First-principles data

* Bi2O2Se [I4/mmm, #139]: r2SCAN+rVV10 formation energy -1.11 eV/atom [lab value: formation enthalpy = -438 kJ/mol (give or take 0.035, at 298 K, from decomposition pressures)]
* Co2O8P2Sr [P-3, #147]: r2SCAN+U formation energy -2.44 eV/atom